Formula  Symmetry  Case  measured  Theory  Remark  Electronic permittivity
NH6AsO4  I-42d  on the r2SCAN+rVV10 structure  -  DFT-r2SCAN  -  2.50
Nd2Ti2O7  No. 4  -  -  r2SCAN+D3  -  5.10
BaMgF4  No. 36  -  -  RPBE  -  2.20
trirutile-type NiTa2O6  -  -  -  revPBE+D3  D3 may have made this false  6.52
spinel ZnGa2O4  Fd-3m  -  electronic permittivity = 3.78 (single crystal, infrared ellipsometry)  BLYP  -  4.30
baryte (BaSO4)  -  -  -  RPBE  -  2.70
spinel CdCr2S4  -  -  electronic permittivity = 7.84 (spinel, 300 K)  BLYP  -  10.0
triclinic TlSbS2  -  -  electronic permittivity = 10.732 (300 K, refractive index dispersion)  DFT-PBE  -  8.84